Relaxed structures from a DFT study of Pt on In's site in InSb (F-43m)

They can include metastable forms and reference structures, such as a clean host or a free molecule. Learned potentials proposed many of the starting structures, and made any amorphous part.

A periodic cell (In26PtSb27, charge +1), relaxed in r2SCAN+rVV10:
54
Lattice="9.7811 0 -9.7811 0 9.7811 -9.7811 9.7811 9.7811 0" pbc="T T T"
Sb 18.055 18.142 -18.066
Sb 11.363 11.149 -17.971
Sb 14.682 14.679 -17.945
In 9.781 6.621 -16.33
In 9.823 12.975 -16.312
In 13.04 16.291 -16.304
Sb 14.673 11.46 -14.669
Sb 11.404 14.679 -14.657
Sb 17.947 14.678 -14.679
Sb 14.673 17.912 -14.67
Sb 11.431 8.149 -14.642
Sb 8.161 11.411 -14.637
In 6.525 6.51 -13.032
In 9.787 9.772 -13.015
In 13.031 13.065 -13.022
Sb 11.39 4.804 -11.387
Sb 8.163 8.122 -11.402
Sb 14.635 8.14 -11.428
Sb 17.971 11.117 -11.381
Sb 4.925 11.407 -11.399
Sb 11.403 11.421 -11.404
Sb 8.164 14.725 -11.4
Sb 14.664 14.677 -11.388
Sb 11.274 18.141 -11.291
Pt 9.783 0.104 -9.78
In 9.781 6.482 -9.779
In 3.224 6.623 -9.771
In 16.334 6.616 -9.778
In 6.551 9.771 -9.776
In 13.012 9.768 -9.787
In 16.328 12.964 -9.799
In 9.777 13.067 -9.784
In 3.246 12.972 -9.745
Sb 8.176 4.803 -8.169
Sb 11.4 8.12 -8.158
Sb 8.157 11.422 -8.157
Sb 14.633 11.404 -8.161
Sb 11.392 14.718 -8.165
Sb 4.924 8.149 -8.133
In 6.52 0.068 -6.514
In 3.246 3.315 -6.535
In 6.544 6.472 -6.545
In 3.32 9.779 -6.463
In 9.773 9.769 -6.546
In 6.536 13.066 -6.534
Sb 4.891 4.885 -4.89
Sb 8.133 8.138 -4.924
Sb 11.403 11.407 -4.929
In 3.265 0.068 -3.262
In 6.453 9.756 -3.329
In 6.539 3.311 -3.241
In 3.234 6.472 -3.237
In 9.792 6.612 -3.234
In 9.757 12.967 -3.239

A periodic cell (In26PtSb27, charge -1, atomic moments summing to 1.2 μB), relaxed in r2SCAN+rVV10:
54
Lattice="9.7811 0 -9.7811 0 9.7811 -9.7811 9.7811 9.7811 0" pbc="T T T"
In 13.005 12.974 -19.505
In 16.344 16.371 -19.515
Sb 18.058 18.108 -18.068
Sb 11.324 11.222 -18.012
Sb 14.673 14.669 -17.948
In 6.545 9.781 -16.321
In 13.042 9.816 -16.302
In 9.838 12.976 -16.334
In 16.298 13.057 -16.294
In 13.044 16.28 -16.301
In 19.518 16.377 -16.342
Sb 11.418 8.148 -14.675
Sb 8.148 11.419 -14.666
Sb 14.671 11.417 -14.672
Sb 11.398 14.669 -14.671
Sb 17.95 14.668 -14.669
Sb 14.673 17.916 -14.668
In 13.023 6.509 -13.022
In 9.783 9.777 -13.043
In 16.297 9.811 -13.046
In 19.521 12.973 -13
In 6.536 13.072 -13.022
In 13.048 13.056 -13.046
In 16.304 16.278 -13.036
In 9.83 16.366 -13.004
Sb 11.406 4.835 -11.4
Sb 8.154 8.136 -11.407
Sb 14.674 8.144 -11.417
Sb 4.893 11.417 -11.41
Sb 11.409 11.419 -11.411
Sb 8.159 14.719 -11.403
Sb 14.673 14.665 -11.39
Sb 18.016 11.207 -11.332
Sb 11.271 18.105 -11.291
Pt 9.785 0.066 -9.779
In 9.782 6.487 -9.779
In 6.52 9.778 -9.778
In 13.043 9.775 -9.785
In 16.346 12.969 -9.82
In 9.78 13.065 -9.781
In 12.996 16.378 -9.823
Sb 8.161 4.835 -8.155
Sb 11.408 8.136 -8.152
Sb 8.151 11.419 -8.15
Sb 11.4 14.719 -8.16
Sb 4.887 8.148 -8.146
Sb 14.663 11.414 -8.149
In 3.248 3.296 -6.535
In 6.539 6.509 -6.538
In 9.776 9.775 -6.516
Sb 4.891 4.897 -4.889
Sb 8.143 8.143 -4.886
Sb 11.414 11.416 -4.9
In 3.238 0 -3.237

A periodic cell (In26PtSb27, charge -3), relaxed in r2SCAN+rVV10 with forces of up to 0.14 eV/Å left:
54
Lattice="9.7811 0 -9.7811 0 9.7811 -9.7811 9.7811 9.7811 0" pbc="T T T"
In 12.943 12.936 -19.504
In 16.326 16.336 -19.461
Sb 11.18 11.197 -18.166
Sb 14.626 14.622 -17.974
Sb 18.007 18.092 -18.049
In 12.943 9.882 -16.403
In 9.843 12.934 -16.4
In 19.448 16.359 -16.365
In 16.261 13.047 -16.277
In 13.02 16.238 -16.317
In 16.299 19.48 -16.317
Sb 11.394 8.155 -14.731
Sb 14.655 11.349 -14.69
Sb 8.121 11.418 -14.706
Sb 11.358 14.628 -14.711
Sb 17.956 14.643 -14.664
Sb 14.662 17.856 -14.679
In 9.778 9.786 -13.078
In 13.062 13.048 -13.091
In 13.024 6.566 -13.035
In 16.368 9.883 -12.97
In 19.478 12.957 -12.97
In 6.538 13.064 -13.024
In 9.877 16.342 -13.002
In 16.315 16.251 -13.04
In 13.03 19.477 -13.034
Sb 11.415 4.86 -11.433
Sb 8.152 8.149 -11.413
Sb 14.712 8.156 -11.408
Sb 4.863 11.418 -11.435
Sb 11.414 11.42 -11.424
Sb 14.681 14.646 -11.403
Sb 8.152 14.734 -11.405
Sb 11.296 18.093 -11.324
Sb 18.111 11.23 -11.221
In 16.365 12.967 -9.864
In 12.988 16.353 -9.898
In 9.78 6.479 -9.781
In 6.494 9.786 -9.78
In 13.07 9.79 -9.781
In 9.783 13.073 -9.781
Pt 9.746 19.428 -9.811
Sb 4.836 8.154 -8.168
Sb 11.406 8.15 -8.155
Sb 11.404 14.743 -8.161
Sb 8.13 4.86 -8.143
Sb 8.147 11.42 -8.144
Sb 14.693 11.433 -8.134
In 6.528 6.567 -6.535
In 9.784 9.787 -6.485
In 13.019 13.069 -6.539
Sb 4.888 4.919 -4.892
Sb 11.43 11.428 -4.86
Sb 8.153 8.157 -4.843

A periodic cell (In26PtSb27, charge -2, atomic moments summing to 0.6 μB), relaxed in r2SCAN+rVV10:
54
Lattice="9.7811 0 -9.7811 0 9.7811 -9.7811 9.7811 9.7811 0" pbc="T T T"
In 12.989 12.992 -19.487
In 16.35 16.346 -19.493
Sb 11.257 11.265 -18.076
Sb 18.097 18.043 -18.083
Sb 14.663 14.67 -17.941
In 12.98 9.862 -16.36
In 16.368 19.534 -16.36
In 9.853 12.996 -16.348
In 16.275 13.047 -16.278
In 13.05 16.292 -16.294
In 19.503 16.34 -16.339
Sb 11.417 8.147 -14.702
Sb 8.157 11.419 -14.685
Sb 14.667 11.372 -14.676
Sb 11.404 14.669 -14.68
Sb 17.932 14.673 -14.666
Sb 14.67 17.952 -14.673
In 9.792 9.774 -13.056
In 13.067 13.048 -13.066
In 13.037 6.543 -13.026
In 16.359 9.865 -12.986
In 6.53 13.05 -13.026
In 19.494 13.003 -12.999
In 9.847 16.341 -12.998
In 16.293 16.299 -13.047
In 12.979 19.535 -12.978
Sb 11.42 4.855 -11.419
Sb 8.156 8.145 -11.406
Sb 14.71 8.152 -11.411
Sb 4.872 11.416 -11.402
Sb 11.417 11.419 -11.416
Sb 8.151 14.703 -11.409
Sb 14.677 14.674 -11.406
Sb 18.078 11.276 -11.278
Sb 11.25 18.044 -11.255
In 16.351 12.998 -9.852
In 9.782 6.478 -9.78
In 6.506 9.775 -9.771
In 13.057 9.774 -9.788
Pt 19.555 9.785 -9.787
In 9.784 13.066 -9.778
In 12.996 16.345 -9.84
Sb 11.406 8.143 -8.155
Sb 14.692 11.414 -8.159
Sb 8.142 4.856 -8.142
Sb 4.856 8.151 -8.147
Sb 8.146 11.419 -8.144
Sb 11.416 14.7 -8.145
In 6.531 6.544 -6.527
In 9.773 9.773 -6.502
In 13.04 13.045 -6.527
Sb 4.891 4.897 -4.889
Sb 8.148 8.149 -4.854
Sb 11.405 11.418 -4.875

A periodic cell (In26PtSb27, atomic moments summing to 0.6 μB), relaxed in r2SCAN+rVV10:
54
Lattice="9.7811 0 -9.7811 0 9.7811 -9.7811 9.7811 9.7811 0" pbc="T T T"
In 13.017 12.99 -19.5
Sb 18.092 18.069 -18.094
Sb 11.323 11.213 -18.004
Sb 14.675 14.686 -17.937
In 9.767 6.589 -16.328
In 13.051 9.816 -16.289
In 9.845 12.999 -16.318
In 16.299 13.062 -16.3
In 13.049 16.311 -16.297
Sb 11.43 8.145 -14.663
Sb 8.172 11.411 -14.658
Sb 14.671 11.428 -14.672
Sb 11.414 14.686 -14.665
Sb 17.933 14.685 -14.673
Sb 14.671 17.955 -14.671
In 16.287 9.808 -13.058
In 6.514 6.532 -13.042
In 13.026 6.494 -13.022
In 9.795 9.769 -13.027
In 19.515 12.995 -13.019
In 13.048 13.062 -13.038
Sb 11.407 4.817 -11.401
Sb 8.166 8.127 -11.399
Sb 14.665 8.143 -11.427
Sb 4.9 11.405 -11.388
Sb 11.411 11.424 -11.41
Sb 8.151 14.701 -11.413
Sb 14.67 14.687 -11.401
Sb 18.013 11.199 -11.341
Sb 11.237 18.068 -11.262
Pt 9.783 0.073 -9.78
In 9.781 6.466 -9.781
In 3.222 6.596 -9.788
In 16.337 6.586 -9.764
In 6.539 9.766 -9.769
In 13.025 9.762 -9.794
In 16.331 12.989 -9.825
In 9.778 13.069 -9.783
Sb 8.16 4.818 -8.155
Sb 11.396 8.125 -8.164
Sb 8.151 11.424 -8.15
Sb 14.657 11.401 -8.17
Sb 11.407 14.698 -8.152
Sb 4.898 8.149 -8.133
In 6.57 0.041 -6.561
In 3.255 3.284 -6.529
In 6.538 6.496 -6.537
In 9.768 9.764 -6.534
Sb 4.891 4.883 -4.89
Sb 8.133 8.141 -4.897
Sb 11.393 11.407 -4.907
In 3.214 0.041 -3.215
In 6.529 3.28 -3.248
In 9.802 6.58 -3.236

A periodic cell (In63PtSb64, charge +1), relaxed in r2SCAN+rVV10:
128
Lattice="-13.0415 0 13.0415 0 13.0415 13.0415 -13.0415 13.0415 0" pbc="T T T"
In -3.243 0.051 3.245
In -3.239 6.476 3.235
In -9.8 6.558 3.243
In -13.045 9.895 3.217
In -12.998 16.22 3.229
In -6.5 9.759 3.264
Sb -4.889 4.88 4.884
Sb -8.151 8.148 4.89
Sb -11.382 11.414 4.911
Sb -14.657 14.672 4.913
In -6.52 0.025 6.521
In -3.254 3.284 6.535
In -6.525 6.516 6.517
In -16.291 9.793 6.53
In -9.778 9.759 6.541
In -3.269 9.755 6.491
In -13.024 13.034 6.54
In -6.521 13.03 6.519
In -9.772 16.315 6.544
Sb -4.895 8.146 8.146
Sb -8.157 4.88 8.154
Sb -11.415 8.129 8.169
Sb -14.659 11.411 8.167
Sb -8.158 11.411 8.152
Sb -17.92 14.673 8.162
Sb -11.408 14.681 8.161
Sb -14.661 17.952 8.166
In -9.798 0.051 9.796
In -6.507 3.283 9.787
In -9.808 6.477 9.801
In -3.247 6.557 9.793
In -19.556 9.794 9.794
In -13.04 9.768 9.793
In -6.55 9.756 9.771
In -16.287 13.044 9.793
In -9.787 13.04 9.784
In -13.036 16.314 9.791
In -6.534 16.312 9.78
Sb -11.433 4.805 11.431
Sb -14.664 8.129 11.418
Sb -8.175 8.127 11.414
Sb -17.913 11.411 11.422
Sb -11.415 11.409 11.412
Sb -4.919 11.41 11.378
Sb -21.171 14.669 11.427
Sb -14.665 14.682 11.418
Sb -8.164 14.681 11.406
Sb -17.917 17.951 11.421
Sb -11.418 17.956 11.418
Sb -14.662 21.249 11.417
Pt -13.043 0.128 13.038
In -19.565 6.533 13.031
In -13.043 6.483 13.04
In -6.516 6.535 13.049
In -16.288 9.769 13.042
In -9.797 9.77 13.04
In -22.873 9.899 13.043
In -3.209 9.899 13.036
In -13.041 13.043 13.041
In -6.544 13.033 13.021
In -3.224 16.213 13.005
In -16.291 16.313 13.047
In -9.792 16.314 13.036
In -13.042 19.603 13.041
In -19.54 13.034 13.058
In -22.86 16.216 13.081
Sb -14.523 24.677 14.532
Sb -24.493 14.403 14.64
Sb -14.649 4.805 14.652
Sb -17.912 8.129 14.668
Sb -11.42 8.127 14.664
Sb -21.17 11.415 14.701
Sb -14.669 11.409 14.668
Sb -8.168 11.411 14.661
Sb -17.92 14.681 14.676
Sb -11.418 14.682 14.665
Sb -4.914 14.666 14.656
Sb -21.205 17.907 14.678
Sb -14.664 17.956 14.665
Sb -8.167 17.954 14.661
Sb -17.895 21.247 14.658
Sb -11.422 21.254 14.664
In -13.042 9.77 16.287
In -6.524 9.797 16.291
In -16.297 13.04 16.297
In -9.795 13.045 16.288
In -19.541 16.315 16.309
In -13.047 16.313 16.292
In -6.538 16.324 16.291
In -22.818 19.563 16.304
In -16.287 19.597 16.292
In -22.755 13.053 16.37
Sb -14.668 8.127 17.909
Sb -17.93 11.41 17.925
Sb -11.422 11.411 17.916
Sb -14.676 14.681 17.921
Sb -8.161 14.673 17.92
Sb -24.443 17.909 17.921
Sb -17.918 17.968 17.926
Sb -11.423 17.954 17.916
Sb -21.186 21.2 17.935
Sb -14.659 21.244 17.903
Sb -17.914 24.453 17.919
Sb -21.156 14.706 17.969
In -13.061 13.033 19.541
In -16.304 16.312 19.547
In -9.791 16.326 19.542
In -13.031 6.534 19.566
In -9.788 9.797 19.555
In -19.558 19.576 19.566
In -13.054 19.574 19.56
Sb -14.703 11.407 21.164
Sb -17.967 14.701 21.157
Sb -11.424 14.669 21.167
Sb -14.676 17.908 21.208
Sb -21.196 17.967 21.208
Sb -24.461 21.244 21.225
Sb -17.931 21.198 21.197
Sb -21.205 24.454 21.21
In -16.369 13.045 22.752
In -22.831 19.597 22.838
In -16.302 19.556 22.824
In -13.039 9.894 22.865
In -13.08 16.217 22.852
Sb -14.631 14.407 24.484
Sb -17.914 17.906 24.451
Sb -21.224 21.247 24.468
Sb -24.597 24.676 24.594

A periodic cell (In63PtSb64, charge -1, atomic moments summing to 1.2 μB), relaxed in r2SCAN+rVV10:
128
Lattice="-13.0415 0 13.0415 0 13.0415 13.0415 -13.0415 13.0415 0" pbc="T T T"
Sb -4.89 4.894 4.887
Sb -8.156 8.158 4.886
Sb -11.4 11.416 4.876
Sb -14.665 14.677 4.881
In -6.521 0.01 6.521
In -3.251 3.268 6.518
In -6.524 6.529 6.518
In -16.299 9.782 6.521
In -9.793 9.784 6.52
In -13.033 13.039 6.505
Sb -8.151 11.408 8.148
Sb -11.412 14.676 8.148
Sb -8.155 4.894 8.152
Sb -11.408 8.138 8.157
Sb -4.89 8.156 8.152
Sb -14.663 11.415 8.152
Sb -17.93 14.683 8.157
Sb -14.671 17.948 8.156
In -6.527 3.268 9.794
In -9.807 6.488 9.805
In -19.563 9.782 9.785
In -13.044 9.77 9.783
In -6.524 9.783 9.789
In -16.299 13.041 9.784
In -9.778 13.045 9.778
In -13.035 16.314 9.781
In -16.284 19.594 9.799
Sb -11.425 4.827 11.425
Sb -14.666 8.133 11.417
Sb -8.159 8.138 11.407
Sb -17.931 11.415 11.42
Sb -11.41 11.41 11.41
Sb -4.879 11.414 11.398
Sb -21.204 14.676 11.421
Sb -14.671 14.683 11.413
Sb -8.149 14.676 11.412
Sb -17.926 17.948 11.412
Sb -11.415 17.954 11.416
Sb -14.665 21.245 11.417
Pt -13.044 0.091 13.039
In -13.043 6.478 13.042
In -16.3 9.77 13.04
In -9.785 9.771 13.043
In -13.042 13.043 13.042
In -6.506 13.038 13.032
In -16.302 16.314 13.049
In -9.781 16.314 13.036
In -13.041 19.605 13.042
In -19.578 13.039 13.05
In -22.876 16.226 13.1
In -19.563 19.568 13.054
In -16.245 22.91 13.079
Sb -14.519 24.635 14.528
Sb -24.533 14.474 14.598
Sb -14.659 4.827 14.661
Sb -17.926 8.139 14.675
Sb -11.417 8.133 14.667
Sb -21.21 11.416 14.682
Sb -14.674 11.41 14.674
Sb -8.153 11.414 14.664
Sb -17.935 14.677 14.672
Sb -11.413 14.684 14.671
Sb -4.881 14.674 14.665
Sb -21.205 17.914 14.668
Sb -14.667 17.954 14.668
Sb -8.157 17.951 14.671
Sb -17.91 21.223 14.66
Sb -11.42 21.251 14.665
In -16.279 6.489 16.277
In -19.565 9.784 16.29
In -13.04 9.771 16.299
In -6.517 9.786 16.3
In -16.306 13.046 16.306
In -9.785 13.042 16.3
In -22.816 13.082 16.31
In -26.026 16.229 16.255
In -19.56 16.31 16.311
In -13.047 16.315 16.303
In -6.519 16.31 16.287
In -22.819 19.553 16.306
In -16.3 19.584 16.305
In -9.804 19.597 16.279
In -13.084 22.908 16.251
In -16.256 26.077 16.257
Sb -14.676 8.138 17.925
Sb -17.936 11.408 17.932
Sb -11.421 11.415 17.933
Sb -21.178 14.68 17.946
Sb -14.671 14.677 17.935
Sb -8.154 14.684 17.928
Sb -24.456 17.915 17.921
Sb -17.923 17.943 17.931
Sb -11.412 17.952 17.926
Sb -21.19 21.197 17.933
Sb -14.66 21.222 17.916
Sb -17.915 24.462 17.919
In -16.295 9.783 19.559
In -9.783 9.786 19.565
In -19.563 13.045 19.562
In -13.052 13.039 19.578
In -22.814 16.309 19.565
In -16.304 16.309 19.568
In -9.795 16.31 19.563
In -26.07 19.568 19.562
In -19.559 19.565 19.565
In -13.057 19.568 19.564
Sb -14.685 11.413 21.204
Sb -17.946 14.677 21.178
Sb -11.417 14.675 21.201
Sb -21.193 17.943 21.202
Sb -14.662 17.916 21.207
Sb -24.463 21.222 21.213
Sb -17.928 21.192 21.198
Sb -21.206 24.462 21.21
In -16.309 13.082 22.815
In -19.557 16.308 22.821
In -16.302 19.547 22.823
In -22.82 19.583 22.825
In -13.096 16.228 22.87
In -26.045 22.906 22.875
In -22.869 26.077 22.868
Sb -14.592 14.483 24.525
Sb -17.916 17.913 24.463
Sb -21.211 21.224 24.466
Sb -24.602 24.634 24.599
In -16.25 16.224 26.029
In -22.88 22.91 26.042
In -19.561 19.567 26.068

A periodic cell (In63PtSb64, atomic moments summing to 0.6 μB), relaxed in r2SCAN+rVV10:
128
Lattice="-13.0415 0 13.0415 0 13.0415 13.0415 -13.0415 13.0415 0" pbc="T T T"
In -3.187 0.022 3.194
In -3.242 6.477 3.24
In -13.052 9.841 3.224
In -6.516 9.763 3.26
Sb -4.886 4.867 4.885
Sb -8.15 8.136 4.892
Sb -11.386 11.401 4.888
Sb -14.639 14.663 4.888
In -6.52 0.005 6.522
In -6.523 6.501 6.519
In -16.295 9.787 6.52
In -9.781 9.762 6.53
In -3.263 9.761 6.51
In -13.02 13.019 6.522
In -6.521 13.031 6.521
In -16.288 16.294 6.52
Sb -4.894 8.134 8.147
Sb -8.15 11.399 8.15
Sb -8.157 4.867 8.155
Sb -11.409 8.125 8.162
Sb -14.659 11.402 8.161
Sb -17.924 14.663 8.161
Sb -11.405 14.667 8.153
Sb -14.663 17.927 8.155
In -9.853 0.021 9.85
In -9.802 6.477 9.8
In -19.567 9.788 9.791
In -13.04 9.758 9.789
In -6.529 9.762 9.78
In -16.291 13.029 9.791
In -9.779 13.03 9.78
In -19.568 16.293 9.797
In -13.032 16.298 9.787
In -16.298 19.563 9.786
Sb -11.425 4.816 11.426
Sb -14.664 8.123 11.418
Sb -8.163 8.125 11.409
Sb -17.922 11.402 11.424
Sb -11.411 11.4 11.41
Sb -4.886 11.402 11.387
Sb -21.2 14.659 11.445
Sb -14.665 14.669 11.418
Sb -8.152 14.667 11.406
Sb -17.929 17.926 11.42
Sb -11.415 17.942 11.417
Sb -14.676 21.207 11.406
Pt -13.045 0.087 13.039
In -13.043 6.471 13.041
In -16.294 9.758 13.043
In -9.791 9.759 13.04
In -3.208 9.849 13.049
In -22.874 9.85 13.036
In -13.041 13.029 13.042
In -6.522 13.019 13.021
In -9.786 16.299 13.034
In -19.559 19.563 13.05
In -13.041 19.589 13.042
In -19.561 13.018 13.063
In -22.869 16.234 13.104
In -16.296 16.298 13.051
Sb -14.485 24.588 14.505
Sb -24.535 14.459 14.607
Sb -4.882 14.658 14.642
Sb -14.656 4.815 14.66
Sb -17.922 8.126 14.674
Sb -11.419 8.121 14.665
Sb -21.2 11.406 14.698
Sb -14.673 11.4 14.673
Sb -8.161 11.402 14.66
Sb -17.93 14.667 14.678
Sb -11.417 14.669 14.667
Sb -21.2 17.912 14.679
Sb -14.667 17.943 14.669
Sb -8.154 17.929 14.664
Sb -17.907 21.221 14.664
Sb -11.409 21.212 14.678
In -13.043 9.759 16.294
In -6.513 9.792 16.296
In -16.303 13.03 16.304
In -9.791 13.03 16.293
In -22.807 13.075 16.324
In -26.02 16.244 16.268
In -19.553 16.302 16.314
In -13.05 16.299 16.298
In -6.518 16.293 16.285
In -22.813 19.563 16.31
In -16.296 19.577 16.3
In -9.789 19.564 16.294
Sb -14.674 8.124 17.92
Sb -17.935 11.399 17.932
Sb -11.424 11.402 17.924
Sb -14.677 14.667 17.931
Sb -8.157 14.663 17.924
Sb -24.441 17.918 17.93
Sb -17.924 17.946 17.931
Sb -11.42 17.931 17.928
Sb -21.182 21.204 17.939
Sb -14.665 21.216 17.916
Sb -17.893 24.466 17.9
Sb -21.171 14.677 17.953
In -9.785 9.791 19.567
In -13.063 13.02 19.562
In -22.809 16.302 19.574
In -16.308 16.302 19.559
In -9.797 16.294 19.561
In -26.074 19.564 19.566
In -19.559 19.566 19.566
In -13.052 19.563 19.56
Sb -14.698 11.399 21.193
Sb -17.951 14.675 21.173
Sb -11.44 14.662 21.196
Sb -21.192 17.947 21.203
Sb -14.677 17.918 21.2
Sb -24.458 21.217 21.214
Sb -17.936 21.202 21.192
Sb -21.226 24.465 21.231
In -16.318 13.073 22.802
In -19.563 16.301 22.818
In -22.824 19.578 22.832
In -16.308 19.557 22.819
In -13.033 9.842 22.863
In -13.1 16.244 22.857
Sb -14.591 14.468 24.515
Sb -17.92 17.912 24.451
Sb -21.215 21.223 24.466
Sb -24.634 24.588 24.626
In -16.255 16.234 26.025
In -19.565 19.563 26.072

A periodic cell (In63PtSb64, charge -1, atomic moments summing to 1.2 μB), relaxed in r2SCAN+rVV10:
128
Lattice="-13.0415 0 13.0415 0 13.0415 13.0415 -13.0415 13.0415 0" pbc="T T T"
Sb -4.889 4.888 4.888
Sb -8.154 8.152 4.888
Sb -11.408 11.412 4.883
Sb -14.674 14.675 4.88
In -6.521 0.004 6.522
In -6.522 6.52 6.52
In -16.307 9.787 6.518
In -9.795 9.774 6.524
In -13.043 13.043 6.51
In -6.522 13.036 6.521
In -16.295 16.304 6.522
Sb -8.155 4.888 8.154
Sb -11.415 8.136 8.164
Sb -4.891 8.154 8.152
Sb -14.67 11.412 8.152
Sb -8.157 11.406 8.155
Sb -17.933 14.675 8.152
Sb -11.415 14.678 8.151
Sb -14.671 17.945 8.155
In -9.801 6.487 9.803
In -19.568 9.789 9.778
In -13.047 9.775 9.786
In -6.526 9.774 9.793
In -16.302 13.043 9.782
In -9.784 13.048 9.784
In -19.563 16.305 9.79
In -13.039 16.316 9.785
In -16.288 19.585 9.796
Sb -11.421 4.835 11.424
Sb -14.666 8.135 11.417
Sb -8.162 8.136 11.416
Sb -17.932 11.412 11.414
Sb -11.412 11.408 11.414
Sb -4.882 11.411 11.408
Sb -21.204 14.675 11.41
Sb -14.671 14.679 11.412
Sb -8.15 14.676 11.416
Sb -17.93 17.945 11.413
Sb -11.414 17.955 11.414
Sb -14.669 21.238 11.414
Pt -13.049 0.055 13.046
In -13.041 6.484 13.043
In -16.298 9.775 13.037
In -9.786 9.773 13.049
In -19.574 13.043 13.041
In -13.042 13.045 13.042
In -6.51 13.04 13.042
In -16.299 16.316 13.045
In -9.785 16.315 13.039
In -13.043 19.601 13.04
In -22.859 16.243 13.093
In -19.556 19.57 13.054
In -16.251 22.893 13.084
Sb -14.533 24.613 14.532
Sb -24.558 14.524 14.56
Sb -14.659 4.835 14.661
Sb -17.92 8.136 14.668
Sb -11.414 8.132 14.67
Sb -21.203 11.413 14.674
Sb -14.67 11.409 14.672
Sb -8.151 11.41 14.67
Sb -17.933 14.678 14.668
Sb -11.411 14.678 14.672
Sb -4.879 14.672 14.672
Sb -21.198 17.927 14.668
Sb -8.154 17.946 14.67
Sb -14.669 17.954 14.669
Sb -17.92 21.223 14.664
Sb -11.419 21.24 14.666
In -16.281 6.487 16.282
In -19.561 9.774 16.287
In -13.035 9.774 16.299
In -16.301 13.049 16.3
In -9.781 13.041 16.302
In -22.84 13.077 16.286
In -26.032 16.24 16.264
In -19.556 16.317 16.302
In -13.045 16.315 16.299
In -6.521 16.303 16.292
In -22.814 19.557 16.309
In -16.301 19.591 16.299
In -9.799 19.587 16.284
In -19.554 22.831 16.306
In -13.086 22.893 16.253
In -16.26 26.058 16.261
Sb -14.667 8.136 17.921
Sb -17.93 11.406 17.925
Sb -11.412 11.41 17.932
Sb -21.19 14.685 17.934
Sb -14.668 14.677 17.933
Sb -8.151 14.674 17.931
Sb -24.455 17.926 17.924
Sb -11.413 17.946 17.928
Sb -17.927 17.953 17.928
Sb -21.192 21.203 17.931
Sb -14.665 21.222 17.921
Sb -17.922 24.466 17.924
In -16.292 9.774 19.556
In -13.042 13.041 19.574
In -22.822 16.317 19.569
In -16.301 16.316 19.558
In -9.79 16.304 19.56
In -26.071 19.569 19.568
In -19.561 19.576 19.564
In -13.053 19.57 19.557
In -22.817 22.83 19.569
Sb -14.676 11.41 21.2
Sb -17.934 14.683 21.19
Sb -11.41 14.674 21.202
Sb -14.666 17.926 21.199
Sb -21.195 17.953 21.199
Sb -24.461 21.225 21.206
Sb -17.929 21.199 21.199
Sb -21.203 24.468 21.204
In -16.285 13.074 22.839
In -19.565 16.315 22.825
In -22.824 19.591 22.825
In -16.304 19.554 22.821
In -13.088 16.243 22.859
In -26.042 22.895 22.875
In -22.864 26.062 22.865
Sb -17.922 17.922 24.46
Sb -21.208 21.226 24.462
Sb -14.559 14.524 24.554
Sb -24.599 24.629 24.594
In -16.259 16.237 26.035
In -22.88 22.899 26.04
In -19.567 19.57 26.07

A periodic cell (In26PtSb27, charge +1), relaxed in HSE06:
54
Lattice="9.7811 0 -9.7811 0 9.7811 -9.7811 9.7811 9.7811 0" pbc="T T T"
Sb 18.062 18.147 -18.071
Sb 11.382 11.137 -17.948
Sb 14.683 14.683 -17.945
In 9.788 6.62 -16.329
In 9.822 12.973 -16.312
Sb 14.673 11.468 -14.669
Sb 11.403 14.683 -14.657
Sb 17.947 14.68 -14.679
Sb 14.672 17.916 -14.67
Sb 11.432 8.148 -14.636
Sb 8.165 11.412 -14.635
In 6.526 6.512 -13.032
In 9.788 9.77 -13.014
In 13.028 13.064 -13.021
Sb 11.392 4.804 -11.388
Sb 8.164 8.124 -11.4
Sb 14.631 8.139 -11.429
Sb 17.955 11.104 -11.4
Sb 4.925 11.409 -11.396
Sb 11.401 11.424 -11.402
Sb 8.164 14.724 -11.401
Sb 14.665 14.679 -11.39
Sb 11.265 18.146 -11.287
Pt 9.783 0.132 -9.779
In 9.782 6.478 -9.78
In 3.224 6.622 -9.765
In 16.334 6.615 -9.786
In 6.551 9.769 -9.774
In 13.011 9.766 -9.789
In 16.329 12.961 -9.796
In 9.777 13.068 -9.784
In 3.244 12.97 -9.746
Sb 8.176 4.804 -8.167
Sb 11.399 8.123 -8.16
Sb 8.159 11.424 -8.159
Sb 14.632 11.403 -8.162
Sb 11.393 14.719 -8.164
Sb 4.927 8.148 -8.131
In 6.521 0.079 -6.514
In 3.246 3.311 -6.536
In 6.541 6.466 -6.543
In 13.038 6.512 -6.525
In 3.331 9.767 -6.45
In 9.772 9.767 -6.548
In 6.537 13.065 -6.535
Sb 4.89 4.88 -4.889
Sb 8.132 8.138 -4.929
Sb 11.4 11.407 -4.931
In 3.264 0.079 -3.262
In 6.441 9.744 -3.341
In 6.539 3.308 -3.241
In 3.236 6.466 -3.24
In 9.783 6.611 -3.236
In 9.76 12.966 -3.239
